crystal & space group & system & theory & remark & result & experimental value \\
\hline
pyrite-type CdS2 & - & - & DFT (PBEsol) & without LO-TO splitting & top zone-centre optical mode 488 1/cm & - \\
WMoN2 & P-3m1 & - & TPSS & - & atomic volume 10.2 Å3/atom & - \\
rutile (titanium(IV) oxide) & - & - & DFT (LDA) & - & elastic stiffness constant C44 123.9 GPa; ν_VRH 0.302 & C44 124.43 GPa (rutile, single crystal, 298 K), Poisson's ratio 0.278 (rutile) \\
hexagonal diamond Si & P63/mmc & -1% biaxial strain in the (10-10) plane & LAK & - & atomic volume 20.0 Å3/atom & unstrained Si (Fd-3m): volume 20.02 Å³/atom (298 K, diffraction) \\
BaSrHf2O6 & P4/mmm & at 3 GPa & DFT (r2SCAN) & - & calculated lowest direct bandgap 4.028 eV & - \\
tetragonal strontium titanium tin oxide Sr2TiSnO6 & No. 99 & +0.75% (001) biaxial strain & DFT (LDA) & - & atomic volume 12.4 Å3/atom & - \\
zinc-blende indium monophosphide & No. 216 & - & DFT (LDA) & without LO-TO splitting & top zone-centre optical mode 307 1/cm & highest zone-centre phonon 306.9 cm⁻¹ (zinc blende (B3), confocal micro-Raman) \\
rhombohedral chromium manganese germanide Cr11Mn4Ge5 & No. 166 & - & DFT (PBE) & - & calculated lowest unoccupied minus highest occupied band energy on the Brillouin-zone sampling grid (can exceed the band gap, 0 if smaller than 0.1 eV) 0.00 eV & - \\
SSeZr & - & nanosheet & revPBE & - & calculated lowest direct bandgap 0.751 eV & - \\
cubic caesium lead triiodide & No. 221 & under 2 GPa pressure & PBE+D3(BJ) & - & atomic volume 45.1 Å3/atom & CsPbI3 (Pnma) at ambient pressure: volume 44.51 Å³/atom (295 K, diffraction) \\
AlB2N3 & Cmc21 & +2.4% shear strain between [010] and [001] & DFT (PBE) & - & average nearest-neighbor distance 1.616 Å; shortest B–neighbor distance in the first coordination shell 1.553 Å; longest B bond length in the first coordination shell 1.652 Å & - \\
rhombohedral calcium zinc oxide CaZnO2 & No. 160 & - & rigid-ion Morse (force field) & without LO-TO splitting & top zone-centre optical mode 633 1/cm & - \\
rhombohedral PbSe2SnTe & No. 160 & - & r2SCAN+rVV10 & - & calculated energy gap 0.00 eV & - \\
trigonal ordered In0.5Ga0.5N & No. 156 & under uniaxial strain of +2.4% in the [0001] direction, other dimensions fixed & DFT (PBEsol) & - & average nearest-neighbor distance 2.012 Å; shortest N–neighbor distance in the first coordination shell 1.947 Å; longest N bond length in the first coordination shell 2.204 Å & - \\
tetragonal vanadium(IV) oxide & No. 141 & - & DFT (LDA) & - & calculated energy gap 0.00 eV & VO2 (monoclinic): band gap 0.6 eV (semiconducting phase, approximate value) \\
HfTiW2Si4 & Pmm2 & - & SCAN & - & near-Fermi-level density of states (DOS, window half-width ≈ 0.2 eV) 0.441 states/eV per atom & - \\
monoclinic ordered TiSi0.5Ge0.5 & No. 10 & -1.5% (001) biaxial strain & DFT (PBE) & - & atomic volume 15.4 Å3/atom & - \\
Ag & Fm-3m & - & DFT (PBEsol) & - & ν_VRH 0.364; longitudinal wave velocity of the polycrystalline aggregate 3.938 km s⁻¹; transverse acoustic velocity vT in polycrystalline form 1.820 km s⁻¹; Debye temperature from elastic constants 239.2 K & Poisson's ratio 0.37 (fcc, annealed), longitudinal speed of sound 3704 m/s (293 K), transverse speed of sound 1590 m/s (from measured elastic properties), Debye temperature 210 K (calorimetric, specific heat) \\
Au3In & Cmmm & - & DFT (r2SCAN) & doubtful: it includes the strain energy of another functional's geometry & heat of formation 0.04 eV/atom & - \\
hexagonal Cu2Au intermetallic & No. 194 & under 6 GPa pressure & WC & - & near-Fermi-level density of states (DOS, window half-width ≈ 0.2 eV) 0.272 states/eV per atom & - \\
wurtzite InAs & P63mc & - & r2SCAN+SOC & - & Voigt–Reuss–Hill shear modulus 28.14 GPa; E_VRH 72.46 GPa; elastic stiffness constant C11 97.41 GPa; elastic stiffness constant C12 41.48 GPa; elastic stiffness constant C13 29.76 GPa; elastic stiffness constant C33 114.1 GPa & InAs (F-43m): shear modulus 28 GPa, Young's modulus 74 GPa \\
hexagonal Cu6Ir3Pt intermetallic & No. 187 & +2.4% (0001) biaxial strain & DFT (PBEsol) & - & near-Fermi-level density of states (DOS, window half-width ≈ 0.2 eV) 1.005 states/eV per atom; ⟨σ∥⟩ (tension positive) 9.560 GPa & - \\
orthorhombic calcium iron vanadium oxide Ca4FeVO8 & No. 65 & - & PBE+U & - & net spin moment 0.00 μ_B/atom & - \\
Cs3ZnCl5 & I4/mcm & +1.5% uniaxial strain along [110] & DFT (PBE) & - & me* 0.43 m0 & - \\